According to SCC-DFTB (tight binding), Ag [Fm3̄m] has a volume of 19.3 Å³ per atom. Experimentally, it has a volume of 17.05 Å³/atom (293 K, diffraction).
At the DFT-LDA level, hcp Cd [P6₃/mmc] (under 4 GPa) shows a volume of 19.3 Å³ per atom. Experiment gives Cd (P63/mmc) at ambient pressure a volume of 21.59 Å³/atom (diffraction).
According to PET-MAD-S 1.6 (machine-learned potential), TaVC₂ [P6̄m2] has a volume of 11.9 Å³ per atom.
According to optB88-vdW, L10 PtZn (under 7.5 GPa) has a volume of 14.2 Å³ per atom. As measured, PtZn (P4/mmm) at ambient pressure has a volume of 14.40 Å³/atom (diffraction).
At the DFT (PBEsol) level, CuCd [P4/mmm] shows a volume of 15.4 Å³ per atom.
According to PET-OMAD-S (machine-learned potential), Rb₄Br₃F [Pm3̄m] has a volume of 37.0 Å³ per atom.
At the SevenNet-0 (machine-learned potential) level, fluorite-type AuIn₂ (under uniaxial strain of -1% in the [001] direction) shows a volume of 24.9 Å³ per atom. When unstrained AuIn2 (Fm-3m) is measured, the volume is 22.91 Å³/atom (diffraction).
According to r2SCAN+rVV10, 2H graphite (C) (biaxially strained by -1% in the (0001) plane) has a volume of 8.5 Å³ per atom. Experiment gives unstrained C (P63/mmc) a volume of 8.82 Å³/atom (diffraction).
According to rigid-ion Morse (force field), alpha-Li₂O has a volume of 8.2 Å³ per atom. Measurements on it find a volume of 8.22 Å³/atom (diffraction).
At the DFT (PBEsol) level, PbS [P4₂/mmc] shows a volume of 30.7 Å³ per atom. Experiment gives PbS (Fm-3m) a volume of 25.91 Å³/atom (150 K, diffraction).
According to DFT (PBE), CsCl-type RuAl has a volume of 13.5 Å³ per atom. In experiments on it, the volume is 13.39 Å³/atom (diffraction).
According to DFT (PBEsol), TiAl3-type VPt₃ has a volume of 14.4 Å³ per atom. In the lab, it shows a volume of 14.58 Å³/atom (diffraction).